DFT results

- SnC3O8 (space group C2), B substituting for C (site 2 of 2), 1 in 6: PBE0 calculated largest gap near E_F 3.792 eV, calculated energy separation between the highest filled and lowest empty states 0.000 eV, total spin magnetic moment of the cell 1 μB, highest spin moment of any atom 0.170 μB
- tetragonal WAs (space group No. 109): PET-OMAD-S (machine-learned potential) ΔH_f 0.12 eV atom⁻¹
- Ag6InSn (space group P4/mmm): r2SCAN meta-GGA lattice parameter a 5.905 Å, lattice parameter c 4.271 Å
- PdGa2Al2Ge (space group R3m), (11-20) surface, 4.3 Å film: PET-OMat-S (machine-learned potential) surface formation energy 0.72 J/m²
- monoclinic ordered Sn0.75Si0.25S2 (space group No. 5): DFT (PBEsol) (remark: doubtful: it includes the strain energy of another functional's geometry) ΔH_f -0.40 eV atom⁻¹
- monoclinic AgLi4F5 (space group No. 12): DFT (PBEsol) calculated largest gap near E_F 2.700 eV, calculated energy separation between the highest filled and lowest empty states 2.700 eV
- orthorhombic GaYSc3N5 (space group No. 63): PET-MAD-S 1.6 (machine-learned potential) ΔH_f -1.68 eV atom⁻¹
- orthorhombic Li4Mg2SiSn (space group No. 35), neutral Li vacancy (site 1 of 5), 32-atom host supercell: LAK (remark: doubtful) total spin magnetic moment of the cell 0.197 μB, highest spin moment of any atom 0.021 μB
- CoMoGe2 (space group P21), (100) surface, 4.8 Å film: DFT (PBEsol) density of states within about 0.2 eV of the Fermi energy 1.043 states/eV per atom
- rhombohedral GaInAsSb (space group No. 160), neutral Ga-on-Sb antisite, 28 atoms per supercell, pure elements as reference: DFT (PBE) (remark: doubtful: it includes the strain energy of another functional's geometry) defect formation enthalpy ΔH_f 1.12 eV
- monoclinic SnVS2Se2 (space group No. 12), nanosheet, 2-layer slab: PBE+D3(BJ) magnetic moment per atom 0.15 Bohr magnetons per atom
- beta-GaS (space group No. 194), nanosheet, 1 layer thick: PBE+D3(BJ) calculated bandgap 2.54 eV; vs experiment: GaS (beta-GaS, hexagonal layered, P63/mmc): band gap 2.44 eV (few layers, 10.3 nm, spectroscopic imaging ellipsometry)